{"formula": "CsN3", "sg": "P4/mmm", "xc": "DFT-PBEsol", "atomic volume [Å^3/atom]": 22.0}
{"formula": "AlGa3In2P6", "sg": "Pmm2", "xc": "GFN1-xTB (tight binding)", "atomic volume [Å^3/atom]": 23.2}
{"formula": "HfTe2", "sg": "C2/m", "xc": "rVV10", "atomic volume [Å^3/atom]": 31.4}
{"formula": "Y2C3N6", "sg": "C2/m", "case": "(001) biaxial strain, ε = +2.4%", "xc": "PET-OMat-S (machine-learned potential)", "atomic volume [Å^3/atom]": 13.5}
{"formula": "Zn2AgLa", "sg": "R3m", "xc": "DFT-PBEsol", "atomic volume [Å^3/atom]": 21.1}
{"formula": "YCo3B2", "sg": "P6/mmm", "case": "at 10 GPa", "xc": "DFT (r2SCAN)", "atomic volume [Å^3/atom]": 10.2, "expt.": "YCo3B2 (P6/mmm) at ambient pressure: volume 11.18 Å³/atom (diffraction)"}
{"formula": "AlGa3La", "sg": "I4mm", "xc": "DFT (r2SCAN)", "atomic volume [Å^3/atom]": 20.7}
{"formula": "AsSeCl", "sg": "P3m1", "xc": "PET-OMat-S+D3(BJ) (machine-learned potential)", "atomic volume [Å^3/atom]": 24.1}